Simulation summary

[MACE-MPA-0 (machine-learned potential)] Pt4Au4MgAg7 (R3m): polycrystalline transverse sound velocity = 1.589 km s⁻¹, Debye temperature from elastic constants = 207.1 K
[GW (G0W0@r2SCAN)] HfSe3 (P21/m), Pd(Se) center (site 3 of 3), substitution level 1/24: computed maximum bandgap in the neighbourhood of the Fermi energy = 1.033 eV, computed HOMO-LUMO gap = 1.033 eV [observed: undoped HfSe3 (P21/m): band gap = 1.02 eV]
[HSE06] Nb7Rh6 (R-3m), (10-11) face, 4.4 Å thick film: electron work function = 4.00 eV
[HSE06] Pd8AgTe2 (C2/m): computed bandgap energy = 0.00 eV